DFT results

At the r2SCAN+U+rVV10 level, Rb3Mn2Br8 (space group R-3m) shows a volume of 34.8 Å³/atom.
According to r2SCAN, Ra2CuO3 (space group Immm, orthorhombic) has a volume of 18.4 Å³/atom.
At the r2SCAN level, Lu5Ge3O (space group P63/mcm, hexagonal) shows a volume of 19.6 Å³/atom.
At the r2SCAN+U level, MgZn4Co6O16 (space group Cm, monoclinic) shows a volume of 9.9 Å³/atom.
According to r2SCAN, KV2S3 (space group Cmcm) has a volume of 21.4 Å³/atom.
According to r2SCAN, MnAgAu4Al2 (space group R-3m) has a volume of 16.4 Å³/atom.
At the r2SCAN level, Li4RhNbO6 (space group C2, monoclinic) shows a volume of 9.1 Å³/atom.
At the r2SCAN+rVV10 level, RbAgPuCl6 (space group P-31c, trigonal) shows a volume of 32.4 Å³/atom.
According to r2SCAN, UPtSn (space group F-43m, cubic) has a volume of 24.7 Å³/atom. Experimentally, it has a volume of 24.14 Å³/atom (diffraction).
According to r2SCAN, Na2Cd2TeO6 (space group C2/m, monoclinic) has a volume of 13.7 Å³/atom.
At the r2SCAN level, NbRh3Al2 (space group P4/mmm, tetragonal) shows a volume of 14.0 Å³/atom.
According to r2SCAN, Cs2SiH4F2 (space group C2/m, monoclinic) has a volume of 16.7 Å³/atom.
According to r2SCAN, Sr6N3H2Cl (space group P-3m1, trigonal) has a volume of 20.9 Å³/atom.
At the r2SCAN+rVV10 level, La6GeP2Se3 (space group C2/m, monoclinic) shows a volume of 28.5 Å³/atom.
According to r2SCAN, TaNi4Al5 (space group P4/mmm) has a volume of 12.7 Å³/atom.
At the r2SCAN level, Ni5Al6 (space group Immm, orthorhombic) shows a volume of 12.5 Å³/atom.